Computed values

| Compound | Space group | System | Functional | Remark | Result | expt. |
|---|---|---|---|---|---|---|
| N4 Nb1 Ta1 Ti2 | #160 | +1.6% biaxial strain in the (0001) plane | GGA-PBEsol | - | DOS within ~0.2 eV of EF 0.442 states/eV per atom; elastic strain energy 6.682 meV/atom; ⟨σ∥⟩ (tension positive) 6.818 GPa | - |
| C1 Ge2 Sn1 Zr2 | #119 | - | LDA | doubtful: it includes the strain energy of another functional's geometry | ΔEf 0.03 eV per atom | - |
| S1 Se3 Sn2 | #164 | +1% biaxial strain in the (0001) plane | HSE06@PBE | - | calculated Eg 1.33 eV | - |
| MgSnO2 | Pmm2 | Pmm2 order with 67% unlike pairs | r²SCAN0 | - | calculated Eg 2.84 eV | - |
| ZrTiSe4 | P2/m | +1.2% biaxial strain in the (100) plane | r²SCAN+D3(BJ) | - | volume per atom 24.1 Å³/atom | unstrained ZrTiSe4 (P2/m): volume = 23.13 Å³/atom (diffraction) |
| B1 N1 | - | atomically thin sheet | MS2 | - | valence band maximum below the vacuum level 5.89 eV | - |
| rocksalt BAs | - | - | HSE06+D3(BJ) | - | calculated Eg 0.00 eV | BAs (zincblende, F-43m): band gap = 1.82 eV |
| S3 Se1 Sn2 | - | atomically thin sheet | AM05 | doubtful | valence band maximum below the vacuum level 6.25 eV | - |
| Al5 O12 Sc1 W1 | #1 | - | GGA-PBE | - | volume per atom 9.8 Å³/atom | - |
| O6 Pb1 Sr1 Zr2 | #123 | - | BLYP | - | calculated Eg 3.01 eV | - |
| S1 Sc4 Se3 | #221 | - | GGA-PBE | doubtful | DOS within ~0.2 eV of EF 0.564 states/eV per atom | - |
| Au4 Na1 Sb2 | #166 | - | PET-OMAD-S (machine-learned potential) | - | elastic stiffness constant C11 102.5 GPa; elastic stiffness constant C12 75.01 GPa; elastic stiffness constant C13 28.71 GPa; elastic stiffness constant C33 29.77 GPa; elastic stiffness constant C44 5.96 GPa | - |
| Bi3 Ga2 Sb1 Tl2 | #6 | - | optB88-vdW | doubtful: it relaxed to a cell whose proportions differ from the given one's by over 8% | DOS within ~0.2 eV of EF 0.456 states/eV per atom | - |
| HfSnO4 | Cmmm | +1.6% biaxial strain in the (010) plane, other dimensions held | PET-OMat-S (machine-learned potential) | - | elastic strain energy 10.32 meV/atom; ⟨σ∥⟩ (tension positive) 7.811 GPa | - |
| high quartz (SiO2) | - | -2.25% uniaxial strain along [0001], other dimensions held | LDA | - | elastic strain energy 4.010 meV/atom; uniaxial stress (+ tensile, − compressive) -4.269 GPa | - |
| O6 Sr2 Ta1 V1 | #87 | - | r²SCAN | - | maximum spin magnetic moment on a single atom 1.770 μB | - |